Calculated properties

Calculations on Co4FePtNi12 (P-1) (+1% uniaxial strain along [100]) with HSE12 yield a total magnetic moment per atom of 1.21 μB per atom.
With r2SCAN meta-GGA, we obtain for Pb3SeO6 (R-3) a mh* (harmonic average over directions) of 0.967 m_0.
With optB88-vdW, we obtain for CuZnScO3 (P3m1) a calculated VBM–CBM gap of 0.29 eV.
Calculations on Cd4ScAlO7 (P6_3/mmc) with SevenNet-0 (machine-learned potential) yield a wavenumber of the lowest-lying optical phonon at the Brillouin zone centre (negative if imaginary) of 14.17 cm-1.
With MACE-MPA-0 (machine-learned potential), we obtain for Ti3W3Al2C4 (P3m1) (-1.6% uniaxial strain along [0001]) a volume of 12.1 A^3/atom.
Calculations on Ca2RhO4 (I4/mmm) with LAK yield a reflectivity at 589 nm of 17.12 %, a refractive index at 589 nm of 2.329, an extinction coefficient at 589 nm of 0.398, a refractive index at 193 nm of 1.653 and an extinction coefficient at 193 nm of 1.307.
Calculations on CO2 phase III (+2.25% biaxial strain in the (010) plane) with DD-RSH-CAM yield a calculated Eg (direct) of 12.95 eV.
Calculations on HfNbPt2S8 (P2/m) with r2SCAN+D3(BJ) (remark: doubtful: it includes the strain energy of another functional's geometry) yield an enthalpy of formation of -0.91 eV per atom.
Calculations on CAl4Cl6O (R3m) with DD-PBE0 yield a calculated Eg (direct) of 4.242 eV.
With r2SCAN meta-GGA, we obtain for Cs2PbF6 (Fm-3m) a density of 4.935 g/cm^3, a mean NN distance of 2.341 Å, an a-axis length of 9.245 Å and a ⟨dNN⟩ (Pb site, 6-fold coordination) of 2.074 Å.
Calculations on ordered Zr0.5Ti0.5Ir3 (Fm-3m) (+1.6% uniaxial strain along [001]) with DFT (PBEsol) yield a volume of 14.8 A^3/atom.
Calculations on 1T-TaS2 (P-3m1) with r2SCAN+rVV10 yield a volume of 19.5 A^3/atom. Experimentally, TaS2 (Fmm2) has a volume of 35.06 Å³/atom (diffraction).
Calculations on SrPb4Se4S (Immm) with HSE06 hybrid DFT yield a volume of 29.1 A^3/atom.
Calculations on nickeline (NiAs) (P6_3/mmc) with LDA (VWN) yield an electronic DOS in a window of about ±0.2 eV centered on the Fermi energy of 0.576 states/eV per atom and a mean Fermi velocity ⟨vF⟩ of 5.411 10⁵ m/s.
With rVV10, we obtain for NbMo3SSe7 (P3m1) (+0.8% biaxial strain in the (0001) plane) an electronic DOS in a window of about ±0.4 eV centered on the Fermi energy of 0.251 states/eV per atom, a strain energy Es of 1.643 meV per atom and an average in-plane stress (σxx + σyy)/2 (tensile > 0) of 1.513 GPa.
With DFT (PBEsol), we obtain for Fe4CoGe2 (R-3m) a total magnetic moment per atom of 1.22 μB per atom.